DFT results

| Crystal | Symmetry | Case | experimental value | Functional | Remark | Computed lowest direct bandgap [eV] |
|---|---|---|---|---|---|---|
| Cd6S3Se2Te | Cm | under uniaxial strain of -0.8% in the [010] direction | - | DFT-PBE | - | 0.384 |
| alpha-NaOH | - | - | - | DFT-PBE | - | 2.849 |
| TiSiO4 | Cmmm | under uniaxial strain of -2.25% in the [100] direction | - | rSCAN | - | 1.480 |
| AlIn2Ga3N6 | Cm | under uniaxial strain of +0.5% in the [100] direction | - | GLLB-SC | - | 1.955 |
| Cd3ZnS2Se2 | Pm | - | - | HSE06@PBE | - | 1.450 |
| LiI | P63mc | - | LiI (P63mc): optical gap = 6.12 eV (film, exciton spectrum) | GW (G₀W₀@PBE) | - | 6.355 |
| ZrSiO4 | C2 | - | - | HSE06@PBE | - | 6.416 |
| ZrSiC2 | R3m | +3.6% isotropic strain within the (0001) plane | - | HSE06@PBE | - | 1.996 |
| Al6PAs2Sb3 | P3m1 | - | - | DFT-PBE | - | 0.490 |
| NaLiSO | P3m1 | pressurized to 5 GPa | - | DFT (r2SCAN) | doubtful: the gap is so narrow that the bands may be crossed or inverted | 0.115 |
| GaAl2As3 | P3m1 | on the lattice of GaAl2P3 | - | DFT (LDA) | - | 1.715 |
| PbSnP2 | R3m | - | - | PBE0 | - | 1.885 |
| K5SeCl3 | P-62m | at the lattice parameters of K5TeCl3 | - | DFT (LDA) | - | 0.791 |
| KFeTe2 | C2/c | -1.5% isotropic strain within the (010) plane | - | DFT-PBEsol | - | 0.375 |
| Ge3SiO8 | P2 | - | - | HSE06@PBE | - | 3.845 |
| CsKSnCl6 | F-43m | [001] axis strained by -2.4%, remaining dimensions unchanged | - | HSE06@PBE | - | 3.790 |
| SrPbO3 | I4/mcm | at the lattice parameters of BaPbO3 | unstrained SrPbO3 (Pnma): band gap = 1.76 eV (optical) | DFT (r2SCAN) | - | 0.219 |
| 2H-WSe2 | - | -2% isotropic strain within the (0001) plane | unstrained WSe2 (2H, P63/mmc): smallest direct gap = 1.71 eV (77 K, A exciton transition energy, exciton binding not added) | DFT (LDA) | - | 1.722 |
| ZrS3 | P2_1/m | - | smallest direct gap = 2.57 eV (ZrSe3 type, single crystal, E perpendicular to b, optical absorption) | DFT-PBE | - | 1.167 |
| InB2N3 | P3m1 | [0001] axis strained by -3.6%, remaining dimensions unchanged | - | DFT-PBEsol | - | 0.319 |
| ferroelectric NaNO2 | - | -3.6% (100) biaxial strain, out-of-plane dimension fixed | unstrained NaNO2 (Imm2): optical gap = 3.14 eV (293.15 K, optical absorption edge) | DFT (r2SCAN) | - | 3.019 |
| Ca3BN3 | P4/mmm | +0.75% uniaxial strain along [100] | - | HSE06@PBE | - | 1.590 |
| PtPdSe4 | P2_1/c | +1% isotropic strain within the (001) plane | - | hybrid DFT (HSE06) | - | 1.343 |
| half-Heusler TiPtGe | F-43m | +1% biaxial strain in the (111) plane | - | DFT (r2SCAN) | - | 1.911 |
| WMoS4 | - | two-dimensional structure, under an in-plane biaxial strain of -0.75% | - | hybrid DFT (HSE06) | - | 2.328 |
| orthorhombic CsPbBr3 | - | under uniaxial strain of -1% in the [100] direction | - | HSEsol | - | 3.774 |
| Al3PAs2 | I-4m2 | [100] axis strained by -2.25%, remaining dimensions unchanged | - | RPBE | - | 1.795 |
| ZnSnS2 | Pm | - | - | mBJ | - | 1.906 |
| WMoSe4 | Pmmn | - | WMoSe4 (alloy, P63/mmc): smallest direct gap = 1.6 eV (80 K, reflectance) | PBE+D3(BJ) | - | 1.067 |
| CdZn3S3Se | R3m | [0001] axis strained by -1.5%, remaining dimensions unchanged | - | DFT (r2SCAN) | - | 2.058 |
| wurtzite ZnSe | P63mc | +2% biaxial strain in the (0001) plane, other dimensions held | unstrained ZnSe (wurtzite, P63mc): band gap = 2.8 eV | HSE06@PBE | - | 2.271 |
| GeSiO4 | Cmmm | -1.2% uniaxial strain along [001] | - | PBE0@PBE | - | 6.025 |